{"formula": "cubic LiZr", "sg": "#221", "xc": "WC", "DOS near EF (about ±0.2 eV) [states/eV per atom]": 1.014, "⟨vF⟩ [10⁵ m/s]": 3.318}
{"formula": "cubic CuSO4", "sg": "#216", "measured": "CuSO4 (Pnma): ordered moment 1 μB (for Cu, roughly, by neutron diffraction)", "xc": "PBE", "DOS near EF (about ±0.2 eV) [states/eV per atom]": 0.966, "spin polarisation in the vicinity of the Fermi level [%]": -98.57, "largest on-site spin moment [Bohr magnetons]": 0.594}
{"formula": "Cd4SSeTe2", "case": "2D sheet", "xc": "rev-vdW-DF2", "DOS near EF (about ±0.2 eV) [states/eV per atom]": 0.198}
{"formula": "monoclinic Cu2AgNi", "sg": "#11", "case": "-3% biaxial strain parallel to (010), zero out-of-plane strain", "xc": "r2SCAN", "DOS near EF (about ±0.2 eV) [states/eV per atom]": 0.436}
{"formula": "tetragonal NiPt2Fe", "sg": "#123", "xc": "PBEsol", "remark": "doubtful", "DOS near EF (about ±0.2 eV) [states/eV per atom]": 0.824, "⟨vF⟩ [10⁵ m/s]": 3.339}
{"formula": "orthorhombic Zn3CrAs2Cl2", "sg": "#35", "xc": "PBEsol", "DOS near EF (about ±0.2 eV) [states/eV per atom]": 0.245, "spin polarisation in the vicinity of the Fermi level [%]": 84.48, "largest on-site spin moment [Bohr magnetons]": 3.307}
{"formula": "trigonal Ta2HfN3", "sg": "#164", "xc": "r2SCAN", "DOS near EF (about ±0.2 eV) [states/eV per atom]": 0.355}
{"formula": "tetragonal GeBiInTe4", "sg": "#119", "case": "at p = 2 GPa", "xc": "r2SCAN", "remark": "doubtful", "DOS near EF (about ±0.2 eV) [states/eV per atom]": 0.223}
{"formula": "LaTi2ScO6", "sg": "Cm", "xc": "PBEsol", "DOS near EF (about ±0.2 eV) [states/eV per atom]": 0.369}
{"formula": "tetragonal BiYNa", "sg": "#139", "case": "-3% biaxial strain parallel to (001)", "xc": "revPBE", "DOS near EF (about ±0.2 eV) [states/eV per atom]": 0.477, "E(ε) − E(0) [meV per atom]": 18.39, "⟨σ∥⟩ (tension positive) [GPa]": -3.398}
{"formula": "orthorhombic Cr3B4", "sg": "#71", "case": "+1.5% biaxial strain parallel to (100)", "xc": "optB86b-vdW", "DOS near EF (about ±0.2 eV) [states/eV per atom]": 0.670, "E(ε) − E(0) [meV per atom]": 7.026, "⟨σ∥⟩ (tension positive) [GPa]": 9.501}
{"formula": "trigonal GaSi2", "sg": "#164", "xc": "WC", "remark": "doubtful", "DOS near EF (about ±0.2 eV) [states/eV per atom]": 0.379}